Compound & Space group & System & Method & Remark & Result & observed \\
\hline
BiNaTe$_{2}$ & #123 & - & LDA & - & atomic volume 30.4 Å³ per atom & - \\
BiLiO$_{2}$ & #166 & - & SevenNet-l3i5 (machine-learned potential) & - & ΔE$_{f}$ -1.33 eV/atom & - \\
Bi$_{2}$MnTe$_{4}$ & - & 2D sheet, biaxially strained in plane by +2% & PBEsol & - & max. atomic spin moment m$_{s}$ 4.373 μ_B & - \\
Ba$_{2}$CaO$_{6}$Te & #225 & - & PBEsol & - & density ρ 6.039 g/cm3; mean nearest-neighbor separation 2.178 Å; unit-cell edge length a 8.397 Å; mean distance between the calcium site and the 6 closest atoms 2.259 Å & density 6.04 g/cm³ (perovskite-type, X-ray density), a = 8.354 Å (cubic double perovskite (elpasolite type), single crystal, 293 K, single-crystal X-ray diffraction) \\
GeSi & #15 & P = 0.5 GPa & PBEsol & doubtful & conduction-band effective mass 0.26 m0 & - \\
TaCo & P-6m2 & - & r2SCAN & doubtful & magnetic moment per atom 0.66 μ_B/atom & - \\
BaCaV$_2$O$_6$ & P$\bar{6}$m2, #187 & - & PET-OMat-S (machine-learned potential) & - & atomic volume 13.5 Å³ per atom & - \\
HfSSe & #156 & -1.5% uniaxial deformation along [0001] & MACE-MPA-0+D3(BJ) (machine-learned potential) & - & strain-induced change in total energy 0.733 meV atom⁻¹; σ (uniaxial, tension positive) -0.739 GPa & - \\
2H-SnS2 & P-3m1 & +1.6% biaxial strain in the (0001) plane, other dimensions held & PBE+D3(BJ) & - & lowest ω$_{opt}$(Γ) (< 0 if imaginary) 193.1 cm^-1; average ε$_{∞}$ 8.039 & unstrained SnS2 (P-3m1): electronic permittivity 7.6 (in the basal plane) \\
double perovskite strontium gallium tantalate & #225 & - & PBEsol & - & atomic volume 12.3 Å³ per atom & Sr2GaTaO6 (I4/m): volume 12.27 Å³/atom (298 K, diffraction) \\
Mg2Cd3Sn3O8 & C2 & - & PBEsol & - & reciprocal of the direction-averaged inverse hole effective mass 0.732 m0 & - \\
cubic lanthanum aluminate & - & - & GW (G0W0 from PBE) & - & calculated VBM–CBM gap 4.76 eV & LaAlO3 (perovskite, R-3c): band gap 5.6 eV \\
Mn3IrC & P-4m2 & - & PBE & - & ΔE$_{f}$ -0.11 eV/atom & - \\
CsCl-type cesium auride & #221 & P = 2 GPa & PBEsol & - & atomic volume 32.8 Å³ per atom & CsAu (Pm-3m) at ambient pressure: volume 38.60 Å³/atom (293 K, diffraction) \\
Cu$_{2}$PS$_{2}$Y & #139 & - & MACE-MPA-0 (machine-learned potential) & - & isotropic shear modulus μ (Hill approximation) 16.78 GPa; modulus of elasticity (Hill average) 46.10 GPa; elastic modulus C$_{11}$ 103.5 GPa; elastic modulus C$_{12}$ 42.74 GPa; elastic modulus C$_{13}$ 34.23 GPa; elastic modulus C$_{33}$ 118.7 GPa & - \\
Bi$_{2}$KNaO$_{6}$ & #146 & - & PBE & - & atomic volume 16.6 Å³ per atom & - \\
C$_{2}$NbSi & #186 & - & PBE & - & average DOS within approximately ±0.2 eV of the Fermi level 0.420 states/eV per atom & - \\
La$_{3}$Rh$_{2}$ & #148 & - & PET-OMat-S (machine-learned potential) & - & ΔE$_{f}$ -0.65 eV/atom & - \\
Ni$_{3}$O$_{6}$S & #146 & - & MACE-MPA-0 (machine-learned potential) & not the ground state & isotropic shear modulus μ (Hill approximation) 96.68 GPa; modulus of elasticity (Hill average) 253.7 GPa; elastic modulus C$_{11}$ 384.9 GPa; elastic modulus C$_{12}$ 171.5 GPa; elastic modulus C$_{13}$ 138.8 GPa; elastic modulus C$_{33}$ 359.7 GPa & - \\
BrP$_{2}$S$_{4}$Sc & #123 & - & PBEsol & - & ΔE$_{f}$ -0.56 eV/atom & - \\
Br$_{6}$PbRb$_{2}$Sr & #14 & -1.2% uniaxial deformation along [100] & PBE & - & calculated VBM–CBM gap 2.63 eV & - \\
Co$_{5}$Fe$_{8}$Ni$_{3}$ & #10 & (001)-plane biaxial strain: +1.6% & PBE & - & magnetic moment per atom 2.04 μ_B/atom & - \\
B$_{13}$N$_{2}$ & #166 & - & r2SCAN & - & calculated VBM–CBM gap 0.00 eV & - \\
SnO$_{2}$ (tin dioxide) & #154 & - & PET-OMAD-S+D3(BJ) (machine-learned potential) & - & lowest ω$_{opt}$(Γ) (< 0 if imaginary) 107.4 cm^-1 & - \\
AlP (aluminum phosphide) & #166 & - & r2SCAN+D3(BJ) & - & calculated lowest direct bandgap 0.987 eV & AlP (phase not stated): smallest direct gap 3.62 eV (77 K) \\
Cd$_{2}$S$_{3}$Zn & #156 & - & LDA & - & atomic volume 22.4 Å³ per atom & - \\
Al$_{6}$AsSb$_{5}$ & #6 & -3% uniaxial deformation along [100] & r2SCAN & - & reciprocal of the direction-averaged inverse hole effective mass 0.212 m0 & - \\
Au$_{2}$Mn & #139 & (001)-plane biaxial strain: -1.5% & AM05 & - & atomic volume 15.8 Å³ per atom & - \\
NbO$_{4}$V & #65 & - & r2SCAN & - & atomic volume 11.0 Å³ per atom & - \\
LiBS2 & R3m & - & r2SCAN & - & atomic volume 15.2 Å³ per atom & - \\
Zn2PCl & P3m1 & - & PBE+D3 & - & ΔE$_{f}$ -0.46 eV/atom & - \\
Sb2S3 & Pnma & - & r2SCAN+D3(BJ) & - & calculated lowest direct bandgap 1.623 eV & smallest direct gap 1.72 eV (single crystal, direct, optical absorption) \\